We ran PET-OMAD-S+D3(BJ) (machine-learned potential) on an ultrathin sheet of SnGeBi4Se8 (Cm) (1 ML) and found that its E_f is -0.28 eV atom⁻¹. When Ag2CuAl2 (C2/m) is calculated with PBE+D3(BJ) (remark: doubtful: it includes the strain energy of another functional's geometry), the E_f is -0.05 eV atom⁻¹. As measured, TaS2 (phase not stated) has a formation enthalpy of -354 kJ/mol, or -1.223 eV/atom (298.15 K). When tantalum disulfide (R-3m) is calculated with MS2 (remark: doubtful: it includes the strain energy of another functional's geometry), the E_f is -1.06 eV atom⁻¹. We ran SevenNet-l3i5 (machine-learned potential) on a sheet of AsP (C2) (1 layer) (remark: doubtful: it includes the strain energy of another functional's geometry) and found that its E_f is 0.04 eV atom⁻¹. We ran LDA on Tl2Ga2STe3 (Cmcm) (remark: doubtful: it includes the strain energy of another functional's geometry) and found that its E_f is -0.34 eV atom⁻¹. Experimentally, ZnTe (F-43m) has a formation enthalpy of -119 kJ/mol (at 298 K). When wurtzite zinc telluride is calculated with SevenNet-0+D3(BJ) (machine-learned potential), the E_f is -0.40 eV atom⁻¹. When Mg3Bi2 (P-3m1) is measured, the formation enthalpy is -36.5 kcal/mol. When α-magnesium bismuthide is calculated with SCAN (remark: doubtful: it includes the strain energy of another functional's geometry), the E_f is -0.26 eV atom⁻¹. We ran LDA on Sc3AlInN5 (Imm2) (remark: doubtful: it includes the strain energy of another functional's geometry) and found that its E_f is -1.63 eV atom⁻¹. We ran r²SCAN on Hf2ZrSnTi4O16 (C2) and found that its E_f is -3.27 eV atom⁻¹. We ran SCAN on TaNb2P3 (C2) (remark: doubtful: it includes the strain energy of another functional's geometry) and found that its E_f is -1.04 eV atom⁻¹. As measured, SnO2 (tetragonal, P42/mnm) has a formation enthalpy of -580.7 kJ/mol, or -2.006 eV/atom (298 K). We ran PBE+D3 on tin dioxide (Pbca) (remark: doubtful: it includes the strain energy of another functional's geometry) and found that its E_f is -1.44 eV atom⁻¹. We ran PBE on HfZr2Si3N8 (P1) (remark: doubtful: it includes the strain energy of another functional's geometry) and found that its E_f is -1.05 eV atom⁻¹. We ran PBEsol on SnGeBi2Sb2Te8 (C2/m) (remark: doubtful: it includes the strain energy of another functional's geometry) and found that its E_f is -0.16 eV atom⁻¹. When Sn8Sb4BrCl3 (R-3m) is calculated with SCAN (remark: doubtful: it includes the strain energy of another functional's geometry), the E_f is -0.28 eV atom⁻¹. We ran r²SCAN on Nb2Se3 (P21/m) (remark: doubtful: it includes the strain energy of another functional's geometry) and found that its E_f is -1.00 eV atom⁻¹. We ran SevenNet-l3i5 (machine-learned potential) on BaLaCuBO5 (P4bm) and found that its E_f is -2.48 eV atom⁻¹. When an ultrathin sheet of Sn2GeSe6 is calculated with r²SCAN, the E_f is -0.30 eV atom⁻¹. When ZnAl3C3 (R3m) is calculated with PBEsol, the E_f is 0.19 eV atom⁻¹. When Ga3Al2InN6 (P31m) is calculated with RPBE, the E_f is -0.53 eV atom⁻¹. When GaAl2P3 (Imm2) is calculated with PW91, the E_f is -0.60 eV atom⁻¹. When TaW2ZrSe5S3 (Pm) is calculated with PBE+D3(BJ), the E_f is -0.85 eV atom⁻¹. We ran LDA on In2GaSeS3 (P3m1) (remark: doubtful: it includes the strain energy of another functional's geometry) and found that its E_f is -0.54 eV atom⁻¹. When PbCdSeTe (R3m) is calculated with WC (remark: doubtful: it includes the strain energy of another functional's geometry), the E_f is -0.38 eV atom⁻¹. We ran MACE-MPA-0 (machine-learned potential) on Sr3Zr2SnO9 (Cmmm) and found that its E_f is -3.02 eV atom⁻¹.